Computed values

r2SCAN+rVV10 predicts that a sheet of tungstenite (tungsten disulphide) [P63/mmc] (5 layers) has an electron affinity of 4.1 eV. In the lab, WS2 (R3m) shows an electron affinity of 3.62 eV (film, 1 layer, inverse photoemission with UPS).
DFT-PBEsol predicts that SnSi5C6 [R3] has a lattice constant a of 5.471 Å and a lattice parameter c of 15.55 Å.
WC predicts that zinc-blende SiGe(110) surface [F-43m] (4.0 Å film, hydrogen-capped) has an ionization potential of 5.0 eV.
DFT-r2SCAN predicts that a V_Si^{×} center (next to 4 Pt and 2 Ti) in Ti4Pt3NiSi8 [Pm] (32-atom cell) has a D(E) averaged from about 0.4 eV below to about 0.4 eV above EF of 0.555 states/eV per atom.
DFT-r2SCAN gives Pt2GeSi(100) surface [Pmma] (7.5 Å film) a D(E) averaged from about 0.2 eV below to about 0.2 eV above EF of 0.240 states/eV per atom.
PW91 gives Ga3P2As(100) surface [I-4m2] (5.8 Å film) (remark: doubtful: it includes the strain energy of another functional's geometry) a surface energy σ of 0.7 J/m^2.
rev-vdW-DF2 gives ScInN2(110) surface [P4/mmm] (9.1 Å film) a workfunction of 4.1 eV.
DFT-PBEsol gives RbLaS2 [R-3m] a volume of 30 Å3/atom. Experiment gives it a volume of 30.54 Å³/atom (293 K, diffraction).